Simulation summary

monoclinic C8H8Br4 in P2_1/c, at 0.5 GPa by r²SCAN+D3(BJ) → lattice parameter along the a axis 6.468 Å, unit-cell edge length b 12.18 Å, cell parameter along the c axis 8.073 Å, ρ 2.785 g/cm³, mean distance to the closest neighbouring atom 1.300 Å, shortest C–neighbor distance in the first coordination shell 1.087 Å [experiment: C8H8Br4 (P21/c): a = 6.603 Å (173 K, X-ray diffraction, on the paper's own axes)]
rhombohedral As8 Ga5 In3 in R3m by DFT-r2SCAN → lattice parameter along the a axis 4.124 Å, cell parameter along the c axis 81.11 Å, ρ 5.389 g/cm³, mean distance to the closest neighbouring atom 2.492 Å, shortest Ga–neighbor distance in the first coordination shell 2.445 Å, longest Ga bond length in the first coordination shell 2.505 Å
tetragonal As2 Mn1 Sr1 in I4/mmm, at 1.5 GPa by DFT-PBEsol → lattice parameter along the a axis 3.916 Å, cell parameter along the c axis 21.75 Å, ρ 5.821 g/cm³, mean distance to the closest neighbouring atom 2.697 Å
WAl4 in I4/m by DFT-r2SCAN → lattice parameter along the a axis 6.524 Å, cell parameter along the c axis 3.548 Å, ρ 6.417 g/cm³, mean distance to the closest neighbouring atom 2.652 Å [experiment: WAl4 (Cm): density 6.04 g/cm³ (X-ray)]
monoclinic Ca2 O8 V3 in C2/m by DFT-HSE06 → lattice parameter along the a axis 11.15 Å, unit-cell edge length b 6.170 Å, cell parameter along the c axis 4.859 Å, ρ 3.849 g/cm³, mean distance to the closest neighbouring atom 1.909 Å, cell angle beta (conventional cell) 111.3 °
tetragonal Ru1 Ti3 Zn2 in P4/mmm by DFT-r2SCAN → lattice parameter along the a axis 3.104 Å, cell parameter along the c axis 9.322 Å, ρ 6.941 g/cm³, mean distance to the closest neighbouring atom 2.682 Å
C32H16B2Co2O8 in P-1, +2.4% uniaxial strain along [100] by rVV10 → lattice parameter along the a axis 9.458 Å, unit-cell edge length b 12.23 Å, cell parameter along the c axis 12.56 Å, ρ 1.603 g/cm³, mean distance to the closest neighbouring atom 1.199 Å, shortest C–neighbor distance in the first coordination shell 1.087 Å [experiment: C32H16B2Co2O8 (P-1): a = 9.226, b = 12.609, c = 12.694 Å (single crystal, 93 K, single-crystal X-ray diffraction, on the paper's own axes)]
orthorhombic Al4 Co10 Ni1 Pt1 in Imm2, -3% uniaxial strain along [100] by DFT-PBEsol → lattice parameter along the a axis 4.865 Å, unit-cell edge length b 8.201 Å, cell parameter along the c axis 8.973 Å, ρ 8.822 g/cm³, mean distance to the closest neighbouring atom 2.405 Å, shortest Ni–neighbor distance in the first coordination shell 2.434 Å
tetragonal Fe1 Ni6 W1 in P4/mmm, at 2.5 GPa by DFT-PBEsol → lattice parameter along the a axis 3.538 Å, cell parameter along the c axis 7.029 Å, ρ 11.17 g/cm³, mean distance to the closest neighbouring atom 2.483 Å, shortest Ni–neighbor distance in the first coordination shell 2.477 Å, longest Ni bond length in the first coordination shell 2.510 Å
rhombohedral Al2 N1 P1 in R3m, at 4 GPa by DFT-r2SCAN → lattice parameter along the a axis 3.418 Å, cell parameter along the c axis 17.22 Å, ρ 2.828 g/cm³, mean distance to the closest neighbouring atom 2.008 Å, shortest P–neighbor distance in the first coordination shell 2.226 Å, longest P bond length in the first coordination shell 2.313 Å
orthorhombic Mo1 Nb1 Re1 Se8 W1 in Pmm2, -0.75% biaxial strain in the (010) plane by r²SCAN+D3(BJ) → lattice parameter along the a axis 3.337 Å, unit-cell edge length b 12.69 Å, cell parameter along the c axis 5.740 Å, ρ 8.135 g/cm³, mean distance to the closest neighbouring atom 2.520 Å, shortest Se–neighbor distance in the first coordination shell 2.495 Å
orthorhombic Ba7 In3 O2 in Cmmm by DFT-PBEsol → lattice parameter along the a axis 5.332 Å, unit-cell edge length b 26.18 Å, cell parameter along the c axis 5.482 Å, ρ 5.806 g/cm³, mean distance to the closest neighbouring atom 2.897 Å
Mg2Ag3Cd3 in P-6m2, -1.6% uniaxial strain along [1-100] by DFT-r2SCAN → lattice parameter along the a axis 5.974 Å, cell parameter along the c axis 4.809 Å, ρ 7.837 g/cm³, mean distance to the closest neighbouring atom 2.955 Å, shortest Mg–neighbor distance in the first coordination shell 2.952 Å, longest Mg bond length in the first coordination shell 3.039 Å
rhombohedral Co3 Ru2 Si10 in R-3m, at 5 GPa by DFT-r2SCAN → lattice parameter along the a axis 3.720 Å, cell parameter along the c axis 49.16 Å, ρ 5.579 g/cm³, mean distance to the closest neighbouring atom 2.273 Å, shortest Co–neighbor distance in the first coordination shell 2.221 Å, longest Co bond length in the first coordination shell 2.306 Å
rhombohedral F6 Mo1 Sb1 in R-3 by DFT-PBEsol → lattice parameter along the a axis 5.491 Å, cell parameter along the c axis 14.89 Å, ρ 4.250 g/cm³, mean distance to the closest neighbouring atom 2.065 Å
SnPbMg2Se2Te2 in P3m1, -2% biaxial strain in the (0001) plane by DFT-HSE06 → lattice parameter along the a axis 4.173 Å, cell parameter along the c axis 16.49 Å, ρ 5.260 g/cm³, mean distance to the closest neighbouring atom 2.744 Å, shortest Mg–neighbor distance in the first coordination shell 2.541 Å, longest Mg bond length in the first coordination shell 2.923 Å
monoclinic Ag1 Ga1 O8 Se2 in C2/m, +3.6% uniaxial strain along [001] by DFT-HSE06 → lattice parameter along the a axis 8.307 Å, unit-cell edge length b 5.381 Å, cell parameter along the c axis 7.870 Å, ρ 4.381 g/cm³, mean distance to the closest neighbouring atom 1.714 Å, shortest Ga–neighbor distance in the first coordination shell 1.935 Å
MnFeZrGe2 in I-4m2, +3% biaxial strain in the (110) plane by DFT-PBEsol → lattice parameter along the a axis 3.766 Å, cell parameter along the c axis 10.85 Å, ρ 7.502 g/cm³, mean distance to the closest neighbouring atom 2.488 Å, shortest Fe–neighbor distance in the first coordination shell 2.391 Å, longest Fe bond length in the first coordination shell 2.727 Å
Co5AlCu in I4mm, -0.8% biaxial strain in the (001) plane by DFT-PBEsol → lattice parameter along the a axis 2.536 Å, cell parameter along the c axis 23.55 Å, ρ 8.447 g/cm³, mean distance to the closest neighbouring atom 2.430 Å, shortest Al–neighbor distance in the first coordination shell 2.468 Å, longest Al bond length in the first coordination shell 2.536 Å
monoclinic La8 P4 S1 Se2 in C2/m by DFT-r2SCAN → lattice parameter along the a axis 12.04 Å, unit-cell edge length b 12.07 Å, cell parameter along the c axis 8.529 Å, ρ 5.390 g/cm³, mean distance to the closest neighbouring atom 2.982 Å, cell angle beta (conventional cell) 134.9 °
rhombohedral Ba1 Ni3 in R-3m by DFT-r2SCAN → lattice parameter along the a axis 4.086 Å, cell parameter along the c axis 15.93 Å, ρ 6.781 g/cm³, mean distance to the closest neighbouring atom 2.495 Å, shortest Ni–neighbor distance in the first coordination shell 2.369 Å, longest Ni bond length in the first coordination shell 2.400 Å
orthorhombic Ge2 Ni1 Sr1 in Cmcm by DFT-r2SCAN → lattice parameter along the a axis 4.406 Å, unit-cell edge length b 17.16 Å, cell parameter along the c axis 4.178 Å, ρ 6.133 g/cm³, mean distance to the closest neighbouring atom 2.592 Å [experiment: a = 4.429, b = 17.42, c = 4.2 Å (single crystal, single-crystal X-ray diffraction, on the paper's own axes)]
orthorhombic Co4 Ge4 Nb1 Ti2 in Immm by DFT-r2SCAN → lattice parameter along the a axis 3.690 Å, unit-cell edge length b 6.500 Å, cell parameter along the c axis 12.40 Å, ρ 7.980 g/cm³, mean distance to the closest neighbouring atom 2.402 Å, shortest Ti–neighbor distance in the first coordination shell 2.672 Å
rhombohedral Hf1 Se6 V1 Zr1 in R3 by rev-vdW-DF2 → lattice parameter along the a axis 6.289 Å, cell parameter along the c axis 18.25 Å, ρ 6.332 g/cm³, mean distance to the closest neighbouring atom 2.579 Å
MgSnO2 in I4mm by rev-vdW-DF2 → lattice parameter along the a axis 3.848 Å, cell parameter along the c axis 9.311 Å, ρ 4.216 g/cm³, mean distance to the closest neighbouring atom 2.066 Å
orthorhombic As1 Ge2 La4 Ni4 P1 in Imm2, +2.4% uniaxial strain along [010] by DFT-r2SCAN → lattice parameter along the a axis 4.083 Å, unit-cell edge length b 17.20 Å, cell parameter along the c axis 7.092 Å, ρ 6.944 g/cm³, mean distance to the closest neighbouring atom 2.601 Å, shortest P–neighbor distance in the first coordination shell 2.280 Å
tetragonal Ge1 Pb1 Te6 in P4/mmm by DFT-r2SCAN → lattice parameter along the a axis 6.316 Å, cell parameter along the c axis 6.369 Å, ρ 6.831 g/cm³, mean distance to the closest neighbouring atom 3.158 Å, shortest Te–neighbor distance in the first coordination shell 3.158 Å, longest Te bond length in the first coordination shell 3.185 Å
monoclinic Mo1 O6 Sr3 in C2/m, -1.5% uniaxial strain along [010] by DFT-HSE06 → lattice parameter along the a axis 10.09 Å, unit-cell edge length b 5.809 Å, cell parameter along the c axis 5.997 Å, ρ 5.139 g/cm³, mean distance to the closest neighbouring atom 2.082 Å, shortest Mo–neighbor distance in the first coordination shell 1.909 Å
TiP-type HfAs in P6_3/mmc, +1% biaxial strain in the (0001) plane by DFT-r2SCAN → lattice parameter along the a axis 3.825 Å, cell parameter along the c axis 12.55 Å, ρ 10.58 g/cm³, mean distance to the closest neighbouring atom 2.681 Å, shortest As–neighbor distance in the first coordination shell 2.651 Å, longest As bond length in the first coordination shell 2.770 Å [experiment: unstrained HfAs (P63/mmc): a = 3.765, c = 12.672 Å (powder X-ray diffraction)]
tetragonal Al5 Sr2 Zn3 in P-4m2, -3% biaxial strain in the (110) plane by DFT-r2SCAN → lattice parameter along the a axis 4.328 Å, cell parameter along the c axis 10.82 Å, ρ 4.154 g/cm³, mean distance to the closest neighbouring atom 2.688 Å, shortest Al–neighbor distance in the first coordination shell 2.501 Å, longest Al bond length in the first coordination shell 2.658 Å
rhombohedral La4 O12 Ti3 in R-3 by DFT-r2SCAN → lattice parameter along the a axis 5.566 Å, cell parameter along the c axis 26.20 Å, ρ 6.317 g/cm³, mean distance to the closest neighbouring atom 2.024 Å, shortest La–neighbor distance in the first coordination shell 2.425 Å, longest La bond length in the first coordination shell 2.815 Å [experiment: a = 5.561, c = 26.24 Å (diffraction)]
monoclinic B4 Co1 Fe1 Ni2 in Pm, +3% uniaxial strain along [100] by DFT-r2SCAN → lattice parameter along the a axis 4.007 Å, unit-cell edge length b 2.968 Å, cell parameter along the c axis 5.262 Å, ρ 7.307 g/cm³, mean distance to the closest neighbouring atom 1.953 Å, shortest Co–neighbor distance in the first coordination shell 2.099 Å